DFT results

According to EAM (force field), Co2Fe3Pt in P-3m1, trigonal has a VRH shear modulus G of 80.37 GPa, an E_VRH of 215.8 GPa, a C11 of 377.1 GPa, a C12 of 170.7 GPa, a C13 of 139.5 GPa and a C33 of 404.4 GPa. At the SevenNet-l3i5+D3(BJ) (machine-learned potential) level, AlO6Sc2Y in P-6m2, hexagonal shows a VRH shear modulus G of 52.76 GPa, an E_VRH of 143.1 GPa, a C11 of 249.5 GPa, a C12 of 181.7 GPa, a C13 of 103.3 GPa and a C33 of 232.1 GPa. At the MACE-MPA-0 (machine-learned potential) level, HfNiZn5 in P4/mmm, tetragonal shows a VRH shear modulus G of 45.28 GPa, an E_VRH of 117.5 GPa, a C11 of 153.9 GPa, a C12 of 44.19 GPa, a C13 of 86.32 GPa and a C33 of 135.6 GPa. At the r2SCAN meta-GGA level, Cs2Te3 in Cmc21 shows a VRH shear modulus G of 6.58 GPa, an E_VRH of 16.47 GPa, an isotropic Poisson ratio (VRH) of 0.253, a polycrystalline longitudinal sound velocity of 2.076 km s⁻¹ and a v_t (polycrystal) of 1.194 km s⁻¹. At the MACE-MPA-0 (machine-learned potential) level, MnO4Sn in Cmmm, orthorhombic shows a VRH shear modulus G of 84.68 GPa and an E_VRH of 216.8 GPa. According to PET-MAD-S 1.6 (machine-learned potential), CCa3Te in Pm-3m, cubic has a VRH shear modulus G of 41.74 GPa, an E_VRH of 99.08 GPa, a C11 of 112.0 GPa, a C12 of 23.17 GPa, a C44 of 40.05 GPa and an isotropic Poisson ratio (VRH) of 0.187. According to MACE-MPA-0 (machine-learned potential), YZr3 in Pm-3m, cubic has a VRH shear modulus G of 32.17 GPa, an E_VRH of 84.30 GPa, a C11 of 97.92 GPa, a C12 of 62.12 GPa, a C44 of 47.61 GPa and an isotropic Poisson ratio (VRH) of 0.310. According to PET-MAD-S 1.6 (machine-learned potential), Ge2Se3Sn4Te3 in P2/m, monoclinic has a VRH shear modulus G of 26.79 GPa, an E_VRH of 67.18 GPa, an isotropic Poisson ratio (VRH) of 0.254, a polycrystalline longitudinal sound velocity of 3.655 km s⁻¹, a v_t (polycrystal) of 2.099 km s⁻¹ and a Θ_D (elastic) of 228.0 K. At the SevenNet-0 (machine-learned potential) level, Al2AsGaSb2 in P3m1, trigonal shows a VRH shear modulus G of 19.67 GPa, an E_VRH of 52.14 GPa, a C11 of 76.49 GPa, a C12 of 35.97 GPa, a C13 of 34.00 GPa and a C33 of 87.67 GPa. At the MACE-MPA-0 (machine-learned potential) level, AgGaO2 in I-42d, tetragonal shows a VRH shear modulus G of 13.29 GPa, an E_VRH of 38.02 GPa, a C11 of 110.8 GPa, a C12 of 102.2 GPa, a C13 of 77.52 GPa and a C33 of 95.91 GPa. At the EAM (force field) level, Ag3Mg in Pm-3m, cubic (in the unit cell of MgPd3) shows a VRH shear modulus G of 52.63 GPa, an E_VRH of 142.2 GPa, a C11 of 194.8 GPa, a C12 of 140.8 GPa, a C44 of 82.04 GPa and an isotropic Poisson ratio (VRH) of 0.351. At the MACE-MPA-0 (machine-learned potential) level, GaP in P63/mmc, hexagonal shows a VRH shear modulus G of 29.50 GPa, an E_VRH of 80.01 GPa, an E − E_ZB of 406.4 meV atom⁻¹, an isotropic Poisson ratio (VRH) of 0.356, a polycrystalline longitudinal sound velocity of 5.192 km s⁻¹ and a v_t (polycrystal) of 2.454 km s⁻¹. When GaP (F-43m) is measured, the shear modulus is 55.3 GPa (isotropic average of measured elastic constants), the Young's modulus is 140 GPa, the Poisson's ratio is 0.31 (single crystal), the longitudinal speed of sound is 6.32 km/s (298 K) and the transverse speed of sound is 3.75 km/s. According to PET-OMat-S (machine-learned potential), MoNi in P4/mmm has a VRH shear modulus G of 89.38 GPa, an E_VRH of 237.3 GPa, a C11 of 403.1 GPa, a C12 of 102.2 GPa, a C13 of 194.8 GPa and a C33 of 275.1 GPa. According to RPBE, Al2NP in P3m1, trigonal has a VRH shear modulus G of 56.36 GPa, an E_VRH of 143.1 GPa, a C11 of 172.1 GPa, a C12 of 69.28 GPa, a C13 of 54.05 GPa and a C33 of 235.0 GPa. According to PET-MAD-S 1.6 (machine-learned potential), F3N3Pb2Zr2 in Pmmm, orthorhombic has a VRH shear modulus G of 53.13 GPa, an E_VRH of 139.6 GPa, an isotropic Poisson ratio (VRH) of 0.314, a polycrystalline longitudinal sound velocity of 5.052 km s⁻¹, a v_t (polycrystal) of 2.633 km s⁻¹ and a Θ_D (elastic) of 355.1 K. According to DFT (PBEsol), Mg2SeTe in P-6m2, hexagonal has a VRH shear modulus G of 26.48 GPa, an E_VRH of 68.62 GPa, a C11 of 93.43 GPa, a C12 of 41.67 GPa and a C13 of 29.39 GPa. At the PET-MAD-S 1.6 (machine-learned potential) level, In2STe in Cm, monoclinic shows a VRH shear modulus G of 16.36 GPa, an E_VRH of 40.18 GPa, a highest Gamma-point phonon wavenumber of the calculated cell of 300.3 cm⁻¹, a relative energy E_rel (reference: Pmn21 ordering) of -3.165 meV atom⁻¹, an isotropic Poisson ratio (VRH) of 0.228 and a polycrystalline longitudinal sound velocity of 2.890 km s⁻¹. At the PET-MAD-S 1.6 (machine-learned potential) level, Ge2SSe in R-3m, rhombohedral shows a VRH shear modulus G of 35.82 GPa, an E_VRH of 88.96 GPa, a C11 of 102.9 GPa, a C12 of 26.95 GPa, a C13 of 42.63 GPa and a C33 of 86.68 GPa. According to DFT-LDA, F4MgZn in Cmmm, orthorhombic has a VRH shear modulus G of 41.90 GPa and an E_VRH of 112.2 GPa. According to DFT (PBEsol), InN2Sc in P3m1, trigonal (in the unit cell of InAlN2) has a VRH shear modulus G of 28.32 GPa, an E_VRH of 81.83 GPa, a C11 of 307.1 GPa, a C12 of 234.2 GPa and a C13 of 213.9 GPa. According to MACE-MPA-0 (machine-learned potential), O8PbRu3 in C2/m, monoclinic has a VRH shear modulus G of 62.86 GPa, an E_VRH of 167.5 GPa, an isotropic Poisson ratio (VRH) of 0.332, a polycrystalline longitudinal sound velocity of 5.817 km s⁻¹, a v_t (polycrystal) of 2.916 km s⁻¹ and a Θ_D (elastic) of 425.9 K. According to DFT (PBE), PbGe7 in Amm2 (remark: doubtful) has a VRH shear modulus G of 33.77 GPa, an E_VRH of 83.15 GPa, an isotropic Poisson ratio (VRH) of 0.231, a polycrystalline longitudinal sound velocity of 4.131 km s⁻¹, a v_t (polycrystal) of 2.443 km s⁻¹ and a Θ_D (elastic) of 271.1 K. According to MACE-MPA-0 (machine-learned potential), AuSiSm in P4/nmm, tetragonal has a VRH shear modulus G of 41.47 GPa, an E_VRH of 106.9 GPa, a C11 of 130.4 GPa, a C12 of 48.12 GPa, a C13 of 64.44 GPa and a C33 of 148.1 GPa. According to DFT (PBEsol), BC8 Si (remark: doubtful) has a VRH shear modulus G of 66.08 GPa, an E_VRH of 160.1 GPa, an isotropic Poisson ratio (VRH) of 0.211, a calculated Vickers hardness (empirical relation) of 9.978 GPa, a polycrystalline longitudinal sound velocity of 8.350 km s⁻¹ and a v_t (polycrystal) of 5.053 km s⁻¹. Measurements on Si (Fd-3m) find a shear modulus of 68.1 GPa (Voigt average of single-crystal constants), a longitudinal speed of sound of 9.05 km/s and a transverse speed of sound of 5.34 km/s. Measurements on Si (cubic, Fd-3m) find a Knoop hardness of 1150 kgf/mm², or 11.28 GPa (298 K). Measurements on Si (diamond, Fd-3m) find a Young's modulus of 169 GPa (298 K, in the (111) plane) and a Poisson's ratio of 0.27 (single crystal, 300 K). According to MACE-MPA-0 (machine-learned potential), TaTiO4 in P21/c has a VRH shear modulus G of 83.09 GPa and an E_VRH of 222.4 GPa. At the r2SCAN meta-GGA level, GeO8Pb2Si in Cmm2, orthorhombic shows a VRH shear modulus G of 86.80 GPa, an E_VRH of 226.3 GPa, an isotropic Poisson ratio (VRH) of 0.303, a polycrystalline longitudinal sound velocity of 6.180 km s⁻¹ and a v_t (polycrystal) of 3.282 km s⁻¹. At the SevenNet-0 (machine-learned potential) level, CTiW in P3m1, trigonal shows a VRH shear modulus G of 94.07 GPa, an E_VRH of 247.6 GPa, a C11 of 376.2 GPa, a C12 of 142.5 GPa, a C13 of 146.9 GPa and a C33 of 392.4 GPa. According to SevenNet-l3i5+D3(BJ) (machine-learned potential), Cd3Mg3S4Se2 in Cm, monoclinic has a VRH shear modulus G of 35.00 GPa, an E_VRH of 90.70 GPa, an isotropic Poisson ratio (VRH) of 0.296, a polycrystalline longitudinal sound velocity of 4.957 km s⁻¹, a v_t (polycrystal) of 2.670 km s⁻¹ and a Θ_D (elastic) of 329.0 K. According to PBE+D3(BJ), rhombohedral Bi2Se3 has a VRH shear modulus G of 24.19 GPa, an E_VRH of 60.14 GPa, a C11 of 86.94 GPa, a C12 of 23.48 GPa and a C13 of 25.00 GPa. Measurements on Bi2Se3 (R-3m) find a Young's modulus of 70 GPa (360 nm film on c-plane sapphire, nanoindentation). At the DFT (PBE) level, O4SiTi in Cmmm, orthorhombic shows a VRH shear modulus G of 144.4 GPa and an E_VRH of 359.8 GPa. According to vdW-DF-cx, Cs3NbO8 in I-42m, tetragonal has a VRH shear modulus G of 13.14 GPa, an E_VRH of 34.72 GPa, a C11 of 68.35 GPa, a C12 of 25.40 GPa and a C13 of 16.11 GPa. According to PET-OMat-S (machine-learned potential), AuCu2In2 in P3m1, trigonal has a VRH shear modulus G of 24.17 GPa, an E_VRH of 66.00 GPa, a C11 of 110.4 GPa, a C12 of 78.42 GPa, a C13 of 46.82 GPa and a C33 of 172.5 GPa.